| compound | space group | experimental value | functional | remark | volume [Å³/atom] |
|---|---|---|---|---|---|
| rhombohedral ordered Zr₀.₅Ti₀.₅N | R3̄m | - | PET-OMAD-S (machine-learned potential) | - | 10.5 |
| monoclinic HgInGaSe₄ | C2 | - | r2SCAN meta-GGA | - | 27.5 |
| AgNiIn | I4mm | - | DFT-LDA | - | 15.3 |
| Li2CuTeS3I | Cm | - | DFT (PBE) | - | 24.3 |
| hexagonal Cu₃Sn | P6₃/mmc | Cu3Sn (Cmcm): volume = 14.29 Å³/atom (293 K, diffraction) | SevenNet-l3i5 (machine-learned potential) | - | 14.5 |
| tetragonal Ba₃Sr₃PbSnO₂ | P4̄m2 | - | DFT-LDA | - | 28.4 |
| tetragonal ordered Sn₀.₂₅Ge₀.₇₅ | I4̄2d | - | DFT (PBE) | - | 21.9 |
| cubic K (potassium metal) | Im3̄m | volume = 75.62 Å³/atom (diffraction) | DFT (PBEsol) | doubtful | 70.8 |
| monoclinic ordered RuGe₀.₅Si₀.₅ | P2₁ | - | DFT (PBE) | - | 14.0 |
| rhombohedral Sb₃As₄P | R3m | - | DFT (PBEsol) | - | 23.8 |
| orthorhombic ordered TiGe₀.₅Si₁.₅ | C222₁ | - | PET-MAD-S 1.6 (machine-learned potential) | - | 14.3 |
| hexagonal PdSe (palladium(II) selenide) | P6₃/mmc | PdSe (P42/mbc): volume = 19.50 Å³/atom (153 K, diffraction) | DFT (PBEsol) | - | 17.8 |
| rhombohedral AuZn | R3̄m | AuZn (Pm-3m): volume = 16.23 Å³/atom (diffraction) | AM05 | - | 15.3 |
| HfZrNbN3 | Fmm2 | - | DFT (PBEsol) | - | 11.2 |
| rock-salt magnesium sulphide | - | volume = 17.61 Å³/atom (diffraction) | r2SCAN meta-GGA | - | 17.5 |
| tetragonal Zr₂N | P4₂/mnm | - | DFT (PBEsol) | - | 15.7 |